First-principles data

When WOBr3 (C2/m) (under uniaxial strain of -2% in the [100] direction) is calculated with r2SCAN+rVV10, the atomic volume is 24.3 Å³/atom.
When La2SeF2Cl2 (R-3m) (under uniaxial strain of +1.2% in the [1-100] direction) is calculated with r2SCAN+D3(BJ), the atomic volume is 22.7 Å³/atom.
When the copper mercury indium selenide CuHg2InSe4 (I-4) (under biaxial strain of +1% in the (001) plane) is calculated with vdW-DF-C09, the atomic volume is 27.2 Å³/atom.
As measured, AgInSe2 (I-42d) has a volume of 27.27 Å³/atom (diffraction). We ran PET-OMat-S (machine-learned potential) on the silver indium selenide AgInSe2 (R3m) and found that its atomic volume is 29.2 Å³/atom.
We ran PBEsol on NbAlN2 (I41/amd) and found that its atomic volume is 9.6 Å³/atom.
When the zinc yttrium oxide ZnY2O4 (Fd-3m) is calculated with LDA, the atomic volume is 13.6 Å³/atom.
Experiment gives AuO2F6 (P-1) at ambient pressure a volume of 13.06 Å³/atom (diffraction). We ran BEEF-vdW on AuO2F6 (P-1) (1 GPa) and found that its atomic volume is 14.1 Å³/atom.
When the potassium rubidium silver antimonide KRb2Ag3Sb2 (R-3m) is calculated with r2SCAN+D3(BJ), the atomic volume is 32.2 Å³/atom.
We ran PET-OMat-S (machine-learned potential) on BeZn3S2Se2 (Amm2) and found that its atomic volume is 20.3 Å³/atom.
We ran PBEsol on BaPAs (P21/m) and found that its atomic volume is 26.1 Å³/atom.
When MgCN2 (R-3m) (under biaxial strain of +1% in the (0001) plane) is calculated with PBEsol, the atomic volume is 11.0 Å³/atom.
When the tin silicide Sn9Si (R3m) is calculated with r2SCAN, the atomic volume is 33.7 Å³/atom.
When the copper silver germanide Cu4Ag4Ge (I4/mmm) is calculated with r2SCAN+D3(BJ), the atomic volume is 14.4 Å³/atom.
We ran PET-OMat-S (machine-learned potential) on the tin germanide SnGe4 (Imma) and found that its atomic volume is 26.4 Å³/atom.
We ran PET-OMat-S (machine-learned potential) on Mn2InSbO6 (R3) (remark: not the ground state) and found that its atomic volume is 12.4 Å³/atom.
As measured, CuWO4 (P-1) has a volume of 11.02 Å³/atom (diffraction). We ran LDA on monoclinic wolframite-type CuWO4 (remark: not the ground state; doubtful) and found that its atomic volume is 10.3 Å³/atom.
We ran r2SCAN+D3(BJ)-ATM on BaSrOsH6 (F-43m) and found that its atomic volume is 13.3 Å³/atom.
We ran GAM on the zinc manganese oxide ZnMnO3 (R-3) and found that its atomic volume is 10.5 Å³/atom.
We ran HSE06 on HfZrCoNi (Amm2) and found that its atomic volume is 15.9 Å³/atom.
When the indium gallium aluminum nitride In2Ga4AlN7 (Imm2) is calculated with PET-OMAD-S+D3(BJ) (machine-learned potential), the atomic volume is 12.1 Å³/atom.
We ran r2SCAN+D3(BJ) on the sodium lithium rhodium chloride Na2LiRhCl6 (R3) and found that its atomic volume is 22.7 Å³/atom.
When AlLaAgIn intermetallic (F-43m) is calculated with LDA, the atomic volume is 22.1 Å³/atom.
We ran HSE06 on the scandium zinc oxide Sc3ZnO (Pm-3m) and found that its atomic volume is 16.5 Å³/atom.
We ran r2SCAN+D4 on the cesium rubidium gold bromide CsRb3AuBr3 (Amm2) and found that its atomic volume is 42.8 Å³/atom.